Simulation summary

Compound, Space group, lab value, Theory, Result
tetragonal O6PtTeZn, P4_2nm, -, HSE06 hybrid DFT, calculated lowest direct bandgap 2.24 eV; density 8.20 g/cm^3; signed distance to the hull of all other phases (positive above) 6 meV atom⁻¹
monoclinic MoO8TiW, P2_1, -, HSE06 hybrid DFT, calculated lowest direct bandgap 2.97 eV
Ag2AuSn5P6, I-42m, -, r2SCANh, calculated lowest direct bandgap 1.13 eV; density 6.14 g/cm^3; signed distance to the hull of all other phases (positive above) 33 meV atom⁻¹
Ge2SeS, R3m, "Ge2SeS (alloy, Pnma): smallest direct gap = 1.38 eV (polarised absorption and photoreflectance)", HSE06 hybrid DFT, calculated lowest direct bandgap 0.73 eV